DFT results

A (001) film of MoSi2 (about 8 Å thick, with As for the outermost Si) was studied in PBE, where its work function equals 4.7 eV. In the lab, Lu (P63/mmc) shows a work function of 3.3 eV (experimental value quoted from Michaelson's 1977 compilation). The (0001) surface of Lu (space group P63/mmc) (5.5 Å film) was studied in PBEsol, where its work function equals 3.3 eV. Within r²SCAN, a (10-10)-oriented anti-CdI2-type dititanium monoxide surface (10.3 Å slab) is found to have a work function of 3.8 eV. Within PBEsol, a (11-20)-oriented LaTiAl4 surface (space group P6/mmm, hexagonal) (8.9 Å slab) is found to have a work function of 4.0 eV. Within revPBE, a (001)-oriented B1 lanthanum monoarsenide surface (9.2 Å slab) is found to have a work function of 3.4 eV. a (11-20)-oriented NiAs-type PtSn surface (space group P6_3/mmc, hexagonal) (4.1 Å slab) was studied in PBEsol, where its work function equals 4.7 eV. Within HSE06+D3(BJ), the (100) surface of ZrGeTe (space group P4/nmm) (9.6 Å film) is found to have a work function of 4.4 eV. Within r²SCAN, a (001)-oriented film of WMo (~13 Å thick ({110} of the parent cubic lattice), outermost Mo replaced by Re) is found to have a work function of 4.9 eV.